Task: estimate the DFT (LDA) result for tetragonal Sn2GeSi [P-4m2] (-1.5% biaxial strain in the (001) plane).
Answer: volume 26.5 Å³ per atom

Task: estimate the DFT-PBE result for orthorhombic disilicon dinitride oxide (Si2N2O) [Cmc2_1] (-1.5% biaxial strain in the (010) plane).
Answer: volume 11.9 Å³ per atom
Measurements on unstrained Si2N2O (Cmc21) find a volume of 11.76 Å³/atom (diffraction).

Q: What does rVV10 give for HfPtSe4 [P2/m] (+1% biaxial strain in the (100) plane)?
A: The volume is 24.4 Å³ per atom.

Task: estimate the DFT-PBEsol result for tetragonal TaNbC2 [P4/mmm] (-0.75% uniaxial strain along [110]).
Answer: volume 10.9 Å³ per atom

Q: What does DFT-PBE give for orthorhombic CdZn3O4 [Amm2]?
A: The volume is 13.5 Å³ per atom.

Q: What does PBE+D3(BJ) give for monoclinic GeSiAs2Cl2 [C2] (+2.25% biaxial strain in the (001) plane)?
A: The volume is 30.0 Å³ per atom.

Task: estimate the DFT-PBEsol result for rhombohedral Y3GaN4 [R-3m].
Answer: volume 13.0 Å³ per atom

Task: estimate the DFT-PBE result for rhombohedral Co3NiAl4 [R3].
Answer: volume 12.2 Å³ per atom

Q: What does PET-OMat-S (machine-learned potential) give for orthorhombic In2AlP3 [Imm2]?
A: The volume is 24.3 Å³ per atom.

Q: What does DFT-PBE give for tetragonal Hf3ZrO8 [P-42m]?
A: The volume is 11.3 Å³ per atom.

Q: What does WC give for tetragonal IrPdGe [P4/nmm]?
A: The volume is 15.4 Å³ per atom.

Q: What does DFT (LDA) give for CaF2-type nickel disilicide?
A: The volume is 12.8 Å³ per atom.
Experiment gives it a volume of 13.17 Å³/atom (diffraction).

Q: What does PET-OMAD-S (machine-learned potential) give for orthorhombic hafnium titanate (HfTiO4) [Pmn2_1] (+1.5% biaxial strain in the (001) plane)?
A: The volume is 18.6 Å³ per atom.

Q: What does DFT-PBEsol give for orthorhombic ZrNbNi2Si4 [Pmmm]?
A: The volume is 13.9 Å³ per atom.

Task: estimate the SevenNet-0 (machine-learned potential) result for cubic lead titanate (started as Pmmm).
Answer: volume 12.5 Å³ per atom
Measurements on PbTiO3 (P4mm) find a volume of 12.67 Å³/atom (158 K, diffraction).

Q: What does MACE-MPA-0 (machine-learned potential) give for trigonal GeSi3O8 [P3]?
A: The volume is 16.8 Å³ per atom.

Q: What does DFT-r2SCAN give for beta-K2CO3 [C2/c] (+1% uniaxial strain along [010])?
A: The volume is 15.5 Å³ per atom.
Measurements on unstrained K2CO3 (P21/c) find a volume of 15.66 Å³/atom (diffraction).

Task: estimate the AM05 result for trigonal HfMo2N3 [P-3m1].
Answer: volume 10.3 Å³ per atom

Q: What does DFT-PBEsol give for In4AsSb3 [Amm2]?
A: The volume is 33.0 Å³ per atom.

Task: estimate the MACE-MPA-0 (machine-learned potential) result for trigonal TlGaPAs [P3m1] (-1% uniaxial strain along [0001]).
Answer: volume 25.7 Å³ per atom

Q: What does DFT-PBE give for tetragonal Ba2AlVS6 [P4/mmm]?
A: The volume is 21.9 Å³ per atom.

Task: estimate the MACE-MPA-0 (machine-learned potential) result for NiPt [Pm-3m] (at 1.5 GPa).
Answer: volume 13.4 Å³ per atom

Task: estimate the DFT-PBEsol result for L10 CoPt [P4/mmm].
Answer: volume 12.9 Å³ per atom
Experimentally, it has a volume of 13.34 Å³/atom (diffraction).

Task: estimate the DFT-PBE result for cubic vacancy-ordered double perovskite rubidium hexaiodostannate.
Answer: volume 46.6 Å³ per atom
Measurements on it find a volume of 43.36 Å³/atom (diffraction).